Calculated properties

crystal & symmetry & system & theory & remark & result & observed \\
\hline
WS2 & - & sheet, +4% biaxial strain in its plane & HSE06 & - & calculated band gap 1.51 eV & - \\
NiZrSi₂ & Pmn2₁ & - & PBE & doubtful: it includes the strain energy of another functional's geometry & energy of formation -0.64 eV/atom & - \\
NbTi5O12 & C2/m & -0.8% biaxial strain in the (001) plane & GFN1-xTB (tight binding) & - & energy relative to the unstrained cell 1.095 meV/atom; mean in-plane stress, positive in tension -2.266 GPa & - \\
Hf₅S₆Se₄ & P3m1 & - & LDA & doubtful: the gap is so narrow that the bands may be crossed or inverted & calculated smallest direct gap 0.920 eV & - \\
InGa2AlSe4 & P3m1 & - & PET-MAD-S 1.6+D3(BJ) (machine-learned potential) & - & shear modulus (Hill average) 19.68 GPa; Young's modulus (Hill average) 49.49 GPa; elastic constant C11 91.19 GPa; elastic constant C12 26.52 GPa; elastic constant C13 11.49 GPa; elastic constant C33 46.36 GPa & - \\
AgAsO₃ & R3m & - & PBEsol & doubtful & energy of formation -0.45 eV/atom & - \\
Ni3AgAl4 & Cmmm & - & PBE & - & energy of formation -0.47 eV/atom & - \\
MnFeCo3Ni3 & R-3m & - & MEAM (force field) & - & elastic constant C44 71.54 GPa; Poisson's ratio (Hill average) 0.321; longitudinal speed of sound in a polycrystal 6.057 km/s; transverse speed of sound in a polycrystal 3.108 km/s; elastic Debye temperature 462.5 K & - \\
HfGeO₄ & I4₁md & - & MACE-MPA-0 (machine-learned potential) & - & volume 11.2 Å³/atom & HfGeO4 (I41/a): volume 10.34 Å³/atom (diffraction) \\
VMoN2 & P-6m2 & - & revTPSS & - & density of states within about 0.2 eV of the Fermi level 0.607 states/eV per atom & - \\
WMo3S8 & P-6m2 & +2% biaxial strain in the (0001) plane, other dimensions held & PBE+D3(BJ) & - & lowest optical phonon at the zone centre (negative if imaginary) 20.39 cm⁻¹; mean electronic relative permittivity 12.66; long-wavelength refractive index (mean over directions) 3.558 & - \\
InAl₅Te₃Se₃ & - & 2D form & HSE06@PBE & - & calculated smallest direct gap 2.475 eV & - \\
rutile VO₂ & - & uniaxial strain ∥ [001]: +2% & PW91 & - & density of states within about 0.2 eV of the Fermi level 0.520 states/eV per atom; spin polarisation near the Fermi level 98.49 %; largest spin moment on one atom 0.929 μB & - \\
Ti₂ZrBa₃O₉ & P4mm & (001) in-plane biaxial strain of -2% & PBEsol & - & strain normal to the (001) plane 2.946 % & - \\
NbTaCN & Pm & - & LDA & - & volume 13.1 Å³/atom & - \\
BiFeSb & P2₁/c & - & PBE & - & calculated gap between filled and empty bands at the mesh's k-points, which can be wider than the band gap (0 if under 0.1 eV) 0.00 eV & - \\
double perovskite CuSr₂TeO₆ & - & - & PBE & - & volume 13.1 Å³/atom & volume 12.49 Å³/atom (diffraction) \\
Si₅GeN₈ & Pm & (001) in-plane biaxial strain of -1.5% & HSE06@PBE & - & calculated smallest direct gap 5.702 eV & - \\
SiCO₄ & C2 & P = 5 GPa & PBEsol & - & lattice constant a 8.366 Å; lattice constant b 4.908 Å; lattice constant c 6.753 Å; density 2.495 g/cm³; mean distance to the nearest neighbour 1.405 Å; shortest distance from O to its first shell of neighbours 1.208 Å & - \\
Cd₂SSe & R3̄m & - & PBEsol & - & density 6.623 g/cm³; mean distance to the nearest neighbour 2.744 Å; lattice constant a 3.902 Å; lattice constant c 19.16 Å; shortest distance from Cd to another atom 2.726 Å & - \\
Ga₃Pd₂La & P6/mmm & - & PBE & - & energy of formation -0.76 eV/atom & - \\
RuZrN₂ & R3̄m & - & PBEsol & - & calculated smallest direct gap 0.724 eV & - \\
Cu6Hg3As4S12 & R3 & -3% uniaxial strain along [0001], other dimensions held & PBEsol & - & mean distance to the nearest neighbour 2.280 Å; shortest distance from S to its first shell of neighbours 2.219 Å; longest distance from S to its first shell of neighbours 2.558 Å & - \\
NiCo₂Cu₃ & P3̄m1 & - & PET-OMat-S (machine-learned potential) & without LO-TO splitting & top optical phonon 267 cm-1 & - \\